{"formula": "CrIr5P", "sg": "P4/mmm", "xc": "r²SCAN", "total magnetic moment per atom [Bohr magnetons per atom]": 0.18}
{"formula": "Mn3Pd12Ga", "sg": "P4/mmm", "xc": "r²SCAN", "total magnetic moment per atom [Bohr magnetons per atom]": 0.92}
{"formula": "CaMnNiGe2", "sg": "I-4m2", "xc": "r²SCAN", "total magnetic moment per atom [Bohr magnetons per atom]": 0.00}
{"formula": "ordered Hf0.5Ti2.5Mn2", "sg": "P4/mmm", "xc": "r²SCAN", "total magnetic moment per atom [Bohr magnetons per atom]": 0.30}
{"formula": "Ni14SiP", "sg": "P4/mmm", "xc": "r²SCAN", "total magnetic moment per atom [Bohr magnetons per atom]": 0.46}
{"formula": "LaNbNi10", "sg": "Pmmm", "xc": "r²SCAN", "total magnetic moment per atom [Bohr magnetons per atom]": 0.25}
{"formula": "SrFeO3", "sg": "C2221", "xc": "r2SCAN+U", "total magnetic moment per atom [Bohr magnetons per atom]": 0.00, "expt.": "SrFeO3 (Pm-3m): saturation moment per atom = 0.7 μB (in a saturating field, 4 K, pulsed-field magnetization along [111])"}
{"formula": "Sr2FeTaO6", "sg": "Fm-3m", "xc": "r2SCAN+U", "total magnetic moment per atom [Bohr magnetons per atom]": 0.00}
{"formula": "CsCoSbCl6", "sg": "P312", "xc": "r2SCAN+U+rVV10", "total magnetic moment per atom [Bohr magnetons per atom]": 0.33}
{"formula": "LaCu2PuO2S2", "sg": "P4mm", "xc": "r²SCAN", "total magnetic moment per atom [Bohr magnetons per atom]": 0.62}
{"formula": "La2Co9Al", "sg": "Cmmm", "xc": "r²SCAN", "total magnetic moment per atom [Bohr magnetons per atom]": 1.13}
{"formula": "SrNiF4", "sg": "Cmcm", "xc": "r2SCAN+U", "total magnetic moment per atom [Bohr magnetons per atom]": 0.00}